{"formula": "In2CO", "sg": "P4/mmm", "case": "+1% biaxial strain in the (001) plane", "xc": "MACE-MPA-0 (machine-learned potential)", "E_strain [meV per atom]": 1.484, "mean in-plane stress (negative in compression) [GPa]": 1.686}
{"formula": "cadmium monoxide (CdO)", "sg": "F-43m, #216", "experiment": "CdO (rocksalt, Fm-3m): highest zone-centre phonon = 262 cm⁻¹ (infrared measurements)", "xc": "DFT-PBEsol", "remark": "without LO-TO splitting", "highest phonon wavenumber at q = 0 (without LO–TO splitting) [cm^-1]": 333}
{"formula": "rock-salt NaCl", "experiment": "volume = 21.99 Å³/atom (293 K, diffraction)", "xc": "RPBE", "volume [Å³ per atom]": 25.1}
{"formula": "Al3PAs2", "sg": "P3m1, #156", "case": "at 2 GPa", "xc": "r2SCAN+D3(BJ)", "volume [Å³ per atom]": 21.3}
{"formula": "HfAl6SrO12", "sg": "C2, #5", "case": "+1.5% isotropic strain within the (001) plane", "xc": "DFT-PBE", "volume [Å³ per atom]": 13.1}
{"formula": "Al2Sc2Y3N7", "sg": "R3m, #160", "case": "-1% isotropic strain within the (0001) plane", "xc": "DFT-r2SCAN", "calculated minimum vertical band gap [eV]": 1.256}
{"formula": "AlGa2N3", "sg": "P3m1, #156", "case": "+2.4% strain applied along the [0001] axis", "xc": "revPBE", "E_strain [meV per atom]": 7.177, "uniaxial stress (+ tensile, − compressive) [GPa]": 8.140}
{"formula": "TiHfSe4", "case": "freestanding sheet", "xc": "DFT (LDA)", "remark": "doubtful", "DOS near E_F (about ±0.2 eV) [states/eV per atom]": 0.172}
{"formula": "GaInSe2", "sg": "R3m, #160", "case": "at 2 GPa", "xc": "DFT (LDA)", "remark": "without LO-TO splitting", "highest phonon wavenumber at q = 0 (without LO–TO splitting) [cm^-1]": 281}
{"formula": "PtK2C2", "sg": "P-3m1, #164", "case": "+3% strain applied along the [11-20] axis", "xc": "GLLB-SC", "calculated minimum vertical band gap [eV]": 2.423}
{"formula": "wurtzite CdTe", "sg": "P63mc", "experiment": "CdTe (F-43m): bulk modulus = 42.1 GPa", "xc": "bond-order (force field)", "bulk modulus B [GPa]": 37}
{"formula": "InGa3N4", "sg": "P-4m2", "xc": "DFT-PBEsol", "volume [Å³ per atom]": 12.3}